Calculations on Cu2CdZnO4 (space group P4/mmm) with MACE-MPA-0 (machine-learned potential) yield a single-crystal elastic constant C44 of 49.62 GPa, a Hill-averaged Poisson ratio of 0.387, a speed of sound (longitudinal, polycrystalline) of 5.377 km/s, a S-wave velocity of the polycrystalline material of 2.307 km/s and a Debye temperature from elastic constants of 350.7 K. With MACE-MPA-0 (machine-learned potential), we obtain for TiC (titanium carbide) (space group P6₃/mmc, #194) a single-crystal elastic constant C44 of 146.1 GPa. With SevenNet-0 (machine-learned potential), we obtain for ordered Hg₀.₂₅Mg₀.₇₅S₀.₇₅Se₀.₂₅ (space group P3m1, #156) a single-crystal elastic constant C44 of 13.63 GPa, a Hill-averaged Poisson ratio of 0.348, a speed of sound (longitudinal, polycrystalline) of 4.274 km/s, a S-wave velocity of the polycrystalline material of 2.064 km/s and a Debye temperature from elastic constants of 236.7 K. With EAM (force field), we obtain for Zr3Ta2 (space group P3m1) (remark: doubtful: it relaxed to a cell whose proportions differ from the given one's by over 8%) a single-crystal elastic constant C44 of 25.89 GPa. With DFT-PBEsol, we obtain for simple cubic Si (under 10 GPa) a single-crystal elastic constant C44 of 0.79 GPa. Calculations on ordered AlTe₀.₅Se₀.₂₅S₀.₂₅ (space group P3m1, #156) with PET-OMAD-S+D3(BJ) (machine-learned potential) yield a single-crystal elastic constant C44 of 12.25 GPa and a Hill-averaged Poisson ratio of 0.261. Calculations on CoNi2Al (space group R-3m) with PET-OMat-S (machine-learned potential) yield a single-crystal elastic constant C44 of 71.68 GPa, a Hill-averaged Poisson ratio of 0.308, a speed of sound (longitudinal, polycrystalline) of 6.052 km/s, a S-wave velocity of the polycrystalline material of 3.185 km/s and a Debye temperature from elastic constants of 468.6 K. Calculations on A-type Gd₂O₃ with PET-OMat-S (machine-learned potential) yield a single-crystal elastic constant C44 of 67.59 GPa. With PET-OMAD-S (machine-learned potential), we obtain for In₃P₂As (space group P3m1, #156) a single-crystal elastic constant C44 of 24.71 GPa, a Hill-averaged Poisson ratio of 0.297, an empirical Vickers hardness estimate of 4.325 GPa, a speed of sound (longitudinal, polycrystalline) of 4.429 km/s, a S-wave velocity of the polycrystalline material of 2.379 km/s and a Debye temperature from elastic constants of 265.9 K. With DFT (LDA), we obtain for B2 VRu (space group Pm-3m, #221) a single-crystal elastic constant C44 of 110.0 GPa, a Hill-averaged Poisson ratio of 0.361, a speed of sound (longitudinal, polycrystalline) of 6.481 km/s, a S-wave velocity of the polycrystalline material of 3.026 km/s and a Debye temperature from elastic constants of 433.1 K. Calculations on the Fe-Co-Ni compound FeCo₄Ni₃ (space group P3m1, #156) with MEAM (force field) yield a single-crystal elastic constant C44 of 77.28 GPa, a Hill-averaged Poisson ratio of 0.315, a speed of sound (longitudinal, polycrystalline) of 6.091 km/s, a S-wave velocity of the polycrystalline material of 3.163 km/s and a Debye temperature from elastic constants of 472.3 K. Calculations on face-centered cubic Pt with DFT-PBE yield a single-crystal elastic constant C44 of 65.84 GPa, a Hill-averaged Poisson ratio of 0.396, a speed of sound (longitudinal, polycrystalline) of 3.963 km/s, a S-wave velocity of the polycrystalline material of 1.647 km/s and a Debye temperature from elastic constants of 222.1 K. In the lab, it shows a C44 of 76 GPa (fcc), a Poisson's ratio of 0.38 (fcc), a longitudinal speed of sound of 3.96 km/s (polycrystal, 293 K), a transverse speed of sound of 1.7 km/s and a Debye temperature of 230 K (approximate value). With DFT (LDA), we obtain for L12 LaPd₃ (space group Pm-3m, #221) a single-crystal elastic constant C44 of 62.85 GPa, a Hill-averaged Poisson ratio of 0.324, a speed of sound (longitudinal, polycrystalline) of 4.520 km/s, a S-wave velocity of the polycrystalline material of 2.307 km/s and a Debye temperature from elastic constants of 296.7 K. Calculations on the Co-Cu compound CoCu₃ (space group R-3m, #166) with MACE-MPA-0 (machine-learned potential) yield a single-crystal elastic constant C44 of 45.11 GPa, a Hill-averaged Poisson ratio of 0.325, a speed of sound (longitudinal, polycrystalline) of 4.897 km/s, a S-wave velocity of the polycrystalline material of 2.491 km/s and a Debye temperature from elastic constants of 366.3 K. Calculations on Ca2HfZrO6 (space group P4/mmm) with MACE-MPA-0 (machine-learned potential) yield a single-crystal elastic constant C44 of 61.48 GPa, a Hill-averaged Poisson ratio of 0.284, a speed of sound (longitudinal, polycrystalline) of 7.271 km/s, a S-wave velocity of the polycrystalline material of 3.991 km/s and a Debye temperature from elastic constants of 548.2 K. Calculations on Rh (space group Fm-3m, #225) with rSCAN yield a single-crystal elastic constant C44 of 196.5 GPa, a Hill-averaged Poisson ratio of 0.259, a speed of sound (longitudinal, polycrystalline) of 6.340 km/s, a S-wave velocity of the polycrystalline material of 3.618 km/s and a Debye temperature from elastic constants of 499.8 K. In the lab, it shows a C44 of 184 GPa (single crystal), a Poisson's ratio of 0.26 (fcc, 298 K, annealed), a longitudinal speed of sound of 6190 m/s (fcc, 293 K), a transverse speed of sound of 3.64 km/s (polycrystal) and a Debye temperature of 480 K (compiled low-temperature limit). With PET-OMat-S (machine-learned potential), we obtain for MnVP₂ (manganese vanadium phosphide) (space group P-3m1, #164) a single-crystal elastic constant C44 of 202.2 GPa, a Hill-averaged Poisson ratio of 0.238, a speed of sound (longitudinal, polycrystalline) of 7.022 km/s, a S-wave velocity of the polycrystalline material of 4.116 km/s and a Debye temperature from elastic constants of 581.2 K. Calculations on TiN (titanium nitride) (space group Fm-3m, #225) (in the ZrN lattice) with AM05 yield a single-crystal elastic constant C44 of 126.1 GPa, a Hill-averaged Poisson ratio of 0.130, a speed of sound (longitudinal, polycrystalline) of 6.850 km/s, a S-wave velocity of the polycrystalline material of 4.467 km/s and a Debye temperature from elastic constants of 640.9 K. Measurements on unstrained TiN (cubic, Fm-3m) find a Poisson's ratio of 0.19. Measurements on unstrained TiN (rock-salt (B1), Fm-3m) find a Debye temperature of 636 K. With PET-OMat-S (machine-learned potential), we obtain for Al₂RuFeO₆ (aluminum ruthenium iron oxide) (space group R3, #146) a single-crystal elastic constant C44 of 85.46 GPa, a Hill-averaged Poisson ratio of 0.287, a speed of sound (longitudinal, polycrystalline) of 7.608 km/s, a S-wave velocity of the polycrystalline material of 4.159 km/s and a Debye temperature from elastic constants of 643.8 K. Calculations on CuPt-ordered GaP₀.₅As₀.₅ with GFN1-xTB (tight binding) yield a single-crystal elastic constant C44 of 30.58 GPa, a Hill-averaged Poisson ratio of 0.270, an empirical Vickers hardness estimate of 5.153 GPa, a speed of sound (longitudinal, polycrystalline) of 4.965 km/s, a S-wave velocity of the polycrystalline material of 2.786 km/s and a Debye temperature from elastic constants of 323.8 K. Calculations on HgCd2S2Se (space group P3m1) with MACE-MPA-0 (machine-learned potential) yield a single-crystal elastic constant C44 of 11.24 GPa, a Hill-averaged Poisson ratio of 0.371, a speed of sound (longitudinal, polycrystalline) of 3.336 km/s, a S-wave velocity of the polycrystalline material of 1.508 km/s and a Debye temperature from elastic constants of 167.0 K. Calculations on Sn (space group I4/mmm, #139) with MACE-MPA-0+D3(BJ) (machine-learned potential) yield a single-crystal elastic constant C44 of 17.14 GPa, a Hill-averaged Poisson ratio of 0.371, an empirical Vickers hardness estimate of 1.685 GPa, a speed of sound (longitudinal, polycrystalline) of 3.165 km/s, a S-wave velocity of the polycrystalline material of 1.433 km/s and a Debye temperature from elastic constants of 145.3 K. In the lab, Sn (I41/amd) shows a Poisson's ratio of 0.36, a Vickers hardness of 5 kgf/mm², or 0.049 GPa (typical value), a longitudinal speed of sound of 3.32 km/s (polycrystal, 295 K) and a transverse speed of sound of 1670 m/s (298 K, rolled). In the lab, Sn (phase not stated) shows a Debye temperature of 195 K (0 K, calorimetric, low-temperature limit). Calculations on ordered In₀.₂₅Ga₀.₂₅Al₀.₅Sb (space group P-4m2, #115) with PET-MAD-S 1.6 (machine-learned potential) yield a single-crystal elastic constant C44 of 32.41 GPa, a Hill-averaged Poisson ratio of 0.280, an empirical Vickers hardness estimate of 3.736 GPa, a speed of sound (longitudinal, polycrystalline) of 4.062 km/s, a S-wave velocity of the polycrystalline material of 2.245 km/s and a Debye temperature from elastic constants of 237.9 K. With SevenNet-l3i5 (machine-learned potential), we obtain for BaPbZr₂O₆ (barium lead zirconium oxide) (space group P4/mmm, #123) a single-crystal elastic constant C44 of 61.35 GPa, a Hill-averaged Poisson ratio of 0.281, a speed of sound (longitudinal, polycrystalline) of 6.073 km/s, a S-wave velocity of the polycrystalline material of 3.353 km/s and a Debye temperature from elastic constants of 449.2 K.